When an ultrathin sheet of ZnGeCl₆ is calculated with GGA-PBE (remark: without LO-TO splitting), the highest zone-center phonon is 332 cm-1. When NaPtCoF₆ (P4₂nm) is calculated with r²SCAN, the theoretical gap between filled and empty bands at the mesh's k-points, which can be wider than the band gap (0 if under 0.1 eV) is 0.55 eV. We ran LDA on AuAlNBr (R3m) and found that its density of states within about 0.2 eV of the Fermi level is 0.450 states/eV per atom and its mean Fermi velocity is 2.948 10⁵ m/s. We ran MACE-MPA-0 (machine-learned potential) on CoNi₂Al₂ (I4/mmm) and found that its volume is 12 Å³/atom. We ran r²SCAN on ordered Si₀.₅Ge₀.₅ (R3m) and found that its volume is 21 Å³/atom. When BaSrHfZrO₆ (P4₂/mmc) is calculated with optB88-vdW (remark: doubtful: it includes the strain energy of another functional's geometry), the energy relative to the F-43m order is 0.221 meV/atom. We ran HSE06@PBE on orthorhombic GeS (Pnma) (-1.5% biaxial strain in the (100) plane, other dimensions held) and found that its theoretical band gap is 1.3 eV. In the lab, unstrained GeS (orthorhombic, Pnma) shows a band gap of 1.65 eV (direct). We ran GGA-PBEsol on SrPbTi₂O₆ (P4/mmm) (+1.5% biaxial strain parallel to (001)) and found that its strain normal to the (001) plane is -0.993 %. When Bi2MnFeO6 (R3) is calculated with GGA-PBE (remark: doubtful), the spin polarisation near the Fermi level is -85.57 %. When ScN (P63/mmc) is calculated with r²SCAN (remark: without LO-TO splitting), the highest zone-center phonon is 520 cm-1. In experiments on ScN (Fm-3m), the highest zone-centre phonon is 340.7 cm⁻¹ (film, spectroscopic ellipsometry). We ran r²SCAN on Hf₂VPtSi₄ (Pm) (uniaxially strained by +2% along [100]) and found that its lattice constant a is 5.180 Å, its lattice constant b is 3.587 Å, its lattice constant c is 6.917 Å, its density is 9.279 g/cm³, its mean distance to the nearest neighbour is 2.506 Å and its shortest distance from V to its first shell of neighbours is 2.499 Å. We ran r²SCAN on TaV₂WO₈ (Cmm2) (constrained to the TaNb₂WO₈ lattice) and found that its density of states within about 0.4 eV of the Fermi level is 0.271 states/eV per atom, its spin polarisation near the Fermi level is 82.33 % and its largest spin moment on one atom is 1.756 μB. When Ge₆Sn₂Se₇Te (Pm) (+1.5% biaxial strain parallel to (001)) is calculated with r²SCAN, the theoretical smallest direct gap is 0.451 eV. When HgZnS2 (Cm) (-1.5% uniaxial strain along [010]) is calculated with GGA-PBEsol, the volume is 22 Å³/atom. We ran PBE+D3(BJ) on ε-gallium(II) telluride and found that its volume is 30 Å³/atom. As measured, GaTe (C2/m) has a volume of 29.94 Å³/atom (diffraction). We ran GGA-PBE on TaNbC2 (Imma) and found that its density is 11.02 g/cm³, its mean distance to the nearest neighbour is 2.234 Å, its lattice constant a is 6.331 Å, its lattice constant b is 8.954 Å and its lattice constant c is 6.333 Å.